monoclinic Al₆P₂As₃Sb (space group No. 8)
functional: DFT-PBE
remark: doubtful
directional harmonic mean hole mass ⟨1/mh*⟩⁻¹: 0.285 m0

cotunnite-type SnCl2 (space group Pnma), +3% biaxial strain in the (100) plane
functional: rev-vdW-DF2
directional harmonic mean hole mass ⟨1/mh*⟩⁻¹: 1.291 m0
strain energy: 4.542 meV atom⁻¹
average in-plane stress (tensile positive): 1.057 GPa

trigonal ordered In₀.₂₅Ga₀.₂₅Al₀.₅N (space group No. 156)
functional: LAK
directional harmonic mean hole mass ⟨1/mh*⟩⁻¹: 0.775 m0

orthorhombic ordered Mg₀.₅Zn₀.₅O (space group No. 26), uniaxially strained by -1.6% along [100]
functional: DFT-PBEsol
remark: doubtful
directional harmonic mean hole mass ⟨1/mh*⟩⁻¹: 0.982 m0

tetragonal ScSi₂TaO₈ (space group No. 119), uniaxially strained by -2% along [001]
functional: optB86b-vdW
directional harmonic mean hole mass ⟨1/mh*⟩⁻¹: 2.259 m0

trigonal YSc₄BN₆ (space group No. 156)
functional: DFT-r2SCAN
directional harmonic mean hole mass ⟨1/mh*⟩⁻¹: 2.763 m0

RbLiTa2O6 (space group Fm-3m), at 2.5 GPa
functional: DFT-PBEsol
remark: doubtful
directional harmonic mean hole mass ⟨1/mh*⟩⁻¹: 1.494 m0

As, two-dimensional (2D) nanosheet, +3% in-plane uniaxial strain perpendicular to the shortest lattice vector, other dimensions fixed
functional: revTPSS
directional harmonic mean hole mass ⟨1/mh*⟩⁻¹: 0.143 m0
strain energy: 2.420 meV atom⁻¹
in-plane uniaxial stress (+ tensile, − compressive): 0.603 N/m

Ge2SSe (space group P1)
functional: r2SCAN+rVV10
directional harmonic mean hole mass ⟨1/mh*⟩⁻¹: 0.976 m0
energy relative to the Pm ordering: -0.034 meV atom⁻¹

monoclinic Zr₂HfSiO₈ (space group No. 12), uniaxially strained by -3% along [100]
functional: DFT-PBEsol
directional harmonic mean hole mass ⟨1/mh*⟩⁻¹: 2.846 m0
strain energy: 4.657 meV atom⁻¹
uniaxial normal stress (compression negative): -4.244 GPa

Rh2O3 (space group R-3c), +1% biaxial strain in the (10-10) plane
functional: DFT-PBEsol
directional harmonic mean hole mass ⟨1/mh*⟩⁻¹: 2.228 m0
average in-plane stress (tensile positive): 3.045 GPa

HfSn3O8 (space group P2)
functional: DFT-PBEsol
directional harmonic mean hole mass ⟨1/mh*⟩⁻¹: 2.422 m0

rhombohedral ordered Mg₀.₅Cd₀.₅SnO₃ (space group No. 146), biaxial ε∥ = +1.5%, (101̄0) plane
functional: PBEsol+D3
directional harmonic mean hole mass ⟨1/mh*⟩⁻¹: 2.165 m0

hexagonal ZrSiC₂ (space group No. 186)
functional: DFT-r2SCAN
directional harmonic mean hole mass ⟨1/mh*⟩⁻¹: 0.717 m0

wurtzite ZnS, uniaxially strained by -2.4% along [112̄0]
functional: PBEsol+D3(BJ)
directional harmonic mean hole mass ⟨1/mh*⟩⁻¹: 0.453 m0
strain energy: 3.123 meV atom⁻¹
uniaxial normal stress (compression negative): -2.275 GPa
measured: unstrained ZnS (P63mc): hole mass 1.4 m_e (along c, top)

monoclinic TiZr₂GeO₈ (space group No. 8), biaxial ε∥ = +3%, (100) plane
functional: DFT-PBEsol
remark: doubtful
directional harmonic mean hole mass ⟨1/mh*⟩⁻¹: 5.558 m0